First-principles data

1. Sc9Al9S2N16 [P3], dopants close together: PBE interaction energy of the pair (negative for attraction) -1.260 eV
2. B1 MgS(001), film thickness 15.5 Å: AM05 calculated band gap 2.7 eV
3. CO2 [P6_222]: MACE-MPA-0 (machine-learned potential) volume 9 Å³/atom; vs experiment: CO2 (Pa-3): volume = 14.82 Å³/atom (150 K, diffraction)
4. Ge4Si [I-4m2], Bi atom occupying a Si lattice site (BiSi), 1/6 substitution: r2SCAN+rVV10 (remark: doubtful: it includes the strain energy of another functional's geometry) substitution energy 1.5 eV
5. Al5PAs3Sb(010) [Cm], film thickness 6.1 Å: r2SCAN calculated band gap 0.5 eV
6. CrB-type NiB(001), film thickness 8.9 Å: LDA density of states within about 0.2 eV of the Fermi level 0.272 states/eV per atom
7. WMoB4 [P-6m2]: r2SCAN density of states within about 0.4 eV of the Fermi level 0.258 states/eV per atom
8. RhCuAl4(100) [I422], film thickness 6.0 Å: PBEsol (remark: doubtful) density of states within about 0.2 eV of the Fermi level 0.412 states/eV per atom
9. La4AgHgCu2Sb8 [I-42m]: PET-MAD-S 1.6 (machine-learned potential) volume 26 Å³/atom
10. AlGa3N4 [P-43m]: GFN1-xTB (tight binding) bulk modulus 98 GPa
11. WSeTe [P6_3mc]: rev-vdW-DF2 energy of formation -0.3 eV/atom
12. Li2TaNbO6 [R3]: PBEsol volume 11 Å³/atom